Task: estimate the r2SCAN+rVV10 result for ZnTe (P63mc).
Answer: heat of formation -0.53 eV/atom
Experimentally, ZnTe (zincblende, F-43m) has a formation enthalpy of -120.5 kJ/mol (298 K).

Q: What does DFT-PBEsol give for Sc4Sr3O9 (R3, #146)?
A: The heat of formation is -3.33 eV/atom.

Q: What does r2SCAN+rVV10 give for Cs2NiFeC6N6 (Fm-3m, #225)?
A: The heat of formation is -0.22 eV/atom.

Q: What does r2SCAN+rVV10 give for Sn2CoDy (P4/nmm, #129)?
A: The heat of formation is -0.42 eV/atom.

Q: What does DFT-HSE06 give for BaO3 (Aea2, #41)?
A: The heat of formation is -1.35 eV/atom.

Task: estimate the r2SCAN+rVV10 result for K2MgMo2O8·2H2O (P-1, #2).
Answer: heat of formation -2.01 eV/atom

Q: What does PBE0 give for MgSr23Ba8O32 (Pmmm, #47)?
A: The heat of formation is -2.67 eV/atom.

Q: What does DFT-r2SCAN give for ZrHfSrBaO6 (F-43m, #216)?
A: The heat of formation is -3.60 eV/atom.

Q: What does DFT-HSE06 give for K2MgSnS4 (I-4)?
A: The heat of formation is -1.15 eV/atom.

Task: estimate the r2SCAN+rVV10 result for CdHg2MgS4 (I-42m, #121).
Answer: heat of formation -0.70 eV/atom

Task: estimate the OFR2 result for skutterudite RhSb3.
Answer: heat of formation -0.41 eV/atom
Experiment gives it a formation enthalpy of -135.2 kJ/mol, or -0.3503 eV/atom (powder, high-temperature direct synthesis calorimetry).

Q: What does DFT-r2SCAN give for CdMgO2 (R-3m, #166)?
A: The heat of formation is -2.06 eV/atom.

Q: What does DFT-r2SCAN give for AlAg3 (Pmmn, #59)?
A: The heat of formation is -0.03 eV/atom.

Task: estimate the DFT-r2SCAN result for Al4Co5Mn (R-3m, #166).
Answer: heat of formation -0.46 eV/atom

Task: estimate the DFT-r2SCAN result for ZnPd2 (Pnma, #62).
Answer: heat of formation -0.48 eV/atom

Q: What does DFT-r2SCAN give for ZnHf6N3 (P21/m)?
A: The heat of formation is -1.20 eV/atom.

Task: estimate the DFT-r2SCAN result for Bi4O7 (P-1, #2).
Answer: heat of formation -1.19 eV/atom

Q: What does r2SCAN+rVV10 give for Ca2SeS (P-4m2)?
A: The heat of formation is -2.06 eV/atom.

Q: What does DFT-HSE06 give for Hg2CuBSe4 (I-4, #82)?
A: The heat of formation is -0.26 eV/atom.

Task: estimate the r2SCAN+rVV10 result for Y3Te2 (Pnma, #62).
Answer: heat of formation -1.28 eV/atom

Task: estimate the r2SCAN+rVV10 result for Bi4Te3Se3 (Cm).
Answer: heat of formation -0.37 eV/atom

Q: What does DFT-r2SCAN give for LaSr2O3 (Immm, #71)?
A: The heat of formation is -2.94 eV/atom.

Q: What does r2SCAN+rVV10 give for fayalite (Fe2SiO4)?
A: The heat of formation is -2.04 eV/atom.
When it is measured, the formation enthalpy is -1479.3 kJ/mol (fayalite, 298 K).

Task: estimate the DFT-r2SCAN result for Ag16Ca6N (Im-3m, #229).
Answer: heat of formation -0.31 eV/atom